Formula	Space group	Case	Theory	Remark	Result	expt.
LaAlO3	Imma	-2% biaxial strain in the (001) plane	PET-OMat-S (machine-learned potential)	-	average volume per atom 10.8 Å3/atom	unstrained LaAlO3 (Pm-3m): volume = 11.11 Å³/atom (diffraction)
monoclinic ZrO2	P21/c	-	GW (G0W0 from PBEsol)	-	computed lowest direct bandgap 5.249 eV	smallest direct gap = 5.3 eV (monoclinic, electron energy loss spectroscopy)
Hf₃N₄O₆Zr₃	Cm	-	TPSS	doubtful: it includes the strain energy of another functional's geometry	formation enthalpy -2.74 eV atom⁻¹	-
Ba2CaAs2	Cmc21	+3.6% biaxial strain in the (001) plane	PBE+D3	doubtful: it includes the strain energy of another functional's geometry	elastic strain energy 5.349 meV/atom	-
WOSe	P-6m2	-	rev-vdW-DF2	without LO-TO splitting	top zone-centre optical mode 672 cm-1	-
CoLaPtSi₂	I-4m2	-	r2SCAN	-	DOS near E_F (about ±0.2 eV) 0.453 states/eV per atom; spin polarization around the Fermi energy 16.41 %; maximum atom-resolved spin moment 1.246 μ_B	-
Mg4Zn3O7	Imm2	+3% biaxial strain in the (010) plane, other dimensions held	MACE-MPA-0+D3(BJ) (machine-learned potential)	-	elastic strain energy 19.02 meV/atom; average in-plane stress (tensile positive) 9.694 GPa	-
HfMoNa₂O₆	R3	-	PBEsol	-	crystallographic density D_x 5.807 g/cm3; avg. NN distance r_NN 2.019 Å; lattice constant a 5.503 Å; lattice parameter c 13.62 Å; average first-shell bond length around the Na site 2.485 Å	-